First-principles data

α-quartz germania, ε_biax = +3% in the (0001) plane / PBEsol (remark: without LO-TO splitting) / highest optical phonon frequency at Γ: 908 cm-1; vs measured: unstrained GeO2 (P3121): highest zone-centre phonon = 960 cm⁻¹ (Raman)
Ti3C2Si [P63/mmc], ε_biax = +1.6% in the (0001) plane / r2SCAN / density of electronic states g(E) within roughly 0.4 eV on either side of the Fermi level: 0.297 states/eV per atom
rocksalt lithium chloride [Fm-3m] / PBE / computed band-gap energy: 6.56 eV; vs measured: band gap = 9.4 eV
TiPtSe4 [P2/m], using the NbPtSe4 cell parameters / rVV10 / avg. NN distance r_NN: 2.598 Å / average nearest-neighbor distance at the 6-coordinate Ti site: 2.616 Å
Al2B3N4P [Cm], external pressure of 4.5 GPa / rev-vdW-DF2 / unit-cell edge length a: 21.72 Å / unit-cell parameter b: 2.870 Å / c-axis lattice parameter: 3.359 Å / calculated density: 2.750 g/cm³ / avg. NN distance r_NN: 1.539 Å
Pb2ZrSnO6 [P4/mmm] / PBEsol (remark: doubtful) / reciprocal of the direction-averaged inverse hole effective mass: 1.605 m0
lead [I41/amd] / r2SCAN / computed band-gap energy: 0.00 eV; vs measured: Pb (Fm-3m): band gap = 0 eV (a metal, no gap)
RuCoAl2 [I4/mmm] / PW91 / volume: 12.7 A^3/atom
GeSiO4 [Fmmm], external pressure of 4 GPa / LDA (remark: doubtful) / reciprocal of the direction-averaged inverse hole effective mass: 1.682 m0
WMo3SeTe7 [Pm], ε_biax = +1.6% in the (001) plane / rev-vdW-DF2 / density of electronic states g(E) within roughly 0.4 eV on either side of the Fermi level: 0.374 states/eV per atom / average in-plane stress (tensile positive): 2.237 GPa
Zr4S5TeSe2 [Cm] / PBEsol / calculated density: 4.684 g/cm³ / avg. NN distance r_NN: 2.593 Å / unit-cell edge length a: 12.62 Å / unit-cell parameter b: 7.526 Å / c-axis lattice parameter: 7.321 Å / lattice parameter β (conventional cell): 124.2 °
SnCdO2 [P4mm], on the lattice of SnZnO2 / optB88-vdW / CBM effective mass: 0.38 m0